DFT results

NiAs-type TiSb (P63/mmc); r²SCAN+rVV10; E_form: -0.58 eV/atom [observed: formation enthalpy -126.6 kJ/mol, or -0.6561 eV/atom (powder, 298 K, high-temperature direct synthesis calorimetry)]
Ti₃AsSe₃ (P6₃/m, hexagonal); r2SCAN; D_calc: 4.91 g cm⁻³; energy relative to the most stable decomposition products: -5 meV/atom; cohesive energy Ec: 4.78 eV/atom; electronic DOS g(EF): 0.41 per eV per atom
YGe₂Br₄F₃ (P6̄m2, hexagonal); r²SCAN+rVV10; D_calc: 3.82 g cm⁻³; energy relative to the most stable decomposition products: 412 meV/atom; cohesive energy Ec: 3.85 eV/atom; electronic DOS g(EF): 0.16 per eV per atom
Zr₃Cd₂ (I4/mmm, tetragonal); r2SCAN; D_calc: 7.52 g cm⁻³; energy relative to the most stable decomposition products: -1 meV/atom; cohesive energy Ec: 3.98 eV/atom; electronic DOS g(EF): 0.75 per eV per atom